Calculated properties

Task: estimate the r²SCAN result for cubic Fe3Co5 in Im-3m.
Answer: average volume per atom 11 Å^3/atom

Q: What does r2SCAN+U+rVV10 give for CrBr3 in R-3?
A: The modulus of rigidity is 12.9 GPa, the Young's modulus is 32.3 GPa, the Poisson ratio is 0.25, the mass density is 4.55 g/cm^3, the incompressibility K is 19.0 GPa and the elastic anisotropy index Aᵁ is 2.7.
In the lab, it shows a density of 4.68 g/cm³ (hexagonal, 298 K) and a bulk modulus of 23 GPa (rhombohedral layered, ambient-pressure phase, 300 K, high-pressure X-ray powder diffraction).